Calculated properties

formula; space group; method; result; measured
cubic double perovskite Ba2YTaO6; -; B3LYP; formation energy -3.5 eV/atom; -
TiOBr; Pmmn, orthorhombic; r²SCAN0; "cell length a 3.514 Å; b lattice parameter 3.763 Å; cell length c 8.794 Å"; a = 3.485 Å (short in-plane axis, on the paper's own axes)
cubic BaTiO3; Pm-3m, cubic; PBE+D3; "isotropic shear modulus 113 GPa; E_iso 277 GPa; polycrystalline Poisson's ratio ν 0.230; stiffness matrix element C11 302 GPa; stiffness matrix element C12 105 GPa; stiffness matrix element C13 105 GPa"; "Young's modulus = 120 GPa (cubic, ceramic, above Tc), C11 = 214 GPa (cubic), C12 = 140 GPa (cubic); BaTiO3 (P4mm): Poisson's ratio = 0.3 (ceramic, approximate value); BaTiO3 (tetragonal, P4mm): shear modulus = 67 GPa (293 K, polycrystal average from single-crystal data)"
full-Heusler Co2FeGe; -; rev-vdW-DF2; average volume per atom 12 Å3/atom; -
orthorhombic perovskite NaMnF3; -; BLYP; "isotropic shear modulus 24.7 GPa; E_iso 65.0 GPa; polycrystalline Poisson's ratio ν 0.314; stiffness matrix element C11 103 GPa; stiffness matrix element C12 39.5 GPa; stiffness matrix element C13 45.4 GPa"; -
marcasite-type CrSb2; -; DFT (r2SCAN); Cr spin magnetic moment m_s 3.10 μ_B; ordered moment = 1.94 μB (marcasite/loellingite type, for Cr, 4 K, neutron diffraction)
columbite-type NiNb2O6; -; r²SCAN+U; Ni spin magnetic moment m_s 1.70 μ_B; -
CaI2; P-3m1, trigonal; vdW-DF-cx; formation energy -1.7 eV/atom; formation enthalpy = -533.5 kJ/mol, or -1.843 eV/atom (single crystal, 298 K)